DFT results

With PET-OMAD-S (machine-learned potential), we obtain for PbTiO3 [P4mm] (+3% biaxial strain in the (001) plane) a volume of 12.6 Å³/atom. Experiment gives unstrained PbTiO3 (P4mm) a volume of 12.67 Å³/atom (158 K, diffraction).
With DFT-PBEsol, we obtain for ordered Zr0.75Ti0.25N [Cmmm, no. 65] a phonon-limited resistivity at 300 K of 16.0 μΩ cm.
With WC, we obtain for Ni2AuSi [Fm-3m, no. 225] a calculated band gap of 0.00 eV.
Calculations on RuTaN [P4/nmm, no. 129] with DFT-PBEsol yield a formation energy of -0.69 eV/atom.
With PBE+D3, we obtain for hexagonal zinc sulfide a calculated band gap of 2.27 eV. As measured, it has a band gap of 3.91 eV (2H, 2 K, gap at Gamma).
Calculations on zinc-blende AlAs [F-43m] (at 3 GPa) with GLLB-SC yield a calculated band gap of 2.42 eV. As measured, AlAs (F-43m) at ambient pressure has a band gap of 2.2 eV (298 K).
Calculations on Ca3PCl3 [Pm-3m, no. 221] ((001) biaxial strain, ε = -1.5%) with HSE06@PBE yield a calculated band gap of 2.77 eV.
With GFN1-xTB (tight binding), we obtain for wurtzite indium nitride ((0001) biaxial strain, ε = +1.5%) an energy relative to the unstrained cell of 3.199 meV/atom and a mean in-plane stress, positive in tension of 1.938 GPa.
Calculations on NaZn2 [Fd-3m] with DFT-PBEsol yield a density of states within about 0.2 eV of the Fermi level of 0.310 states/eV per atom.
With PET-OMat-S (machine-learned potential), we obtain for MgHgS2 [P-4m2] (+1% biaxial strain in the (001) plane) a volume of 25.0 Å³/atom.
Calculations on α-LiFeO2-type lithium indium oxide ((001) biaxial strain, ε = +2%) with HSE06@PBE yield a calculated band gap of 3.38 eV. Experimentally, unstrained LiInO2 (tetragonal, I41/amd) has a band gap of 4.0 eV (powder, UV-vis diffuse reflectance).
Calculations on In2NSb [P-4m2, no. 115] with DFT-PBEsol (remark: without LO-TO splitting) yield a highest zone-center phonon frequency of 397 cm-1.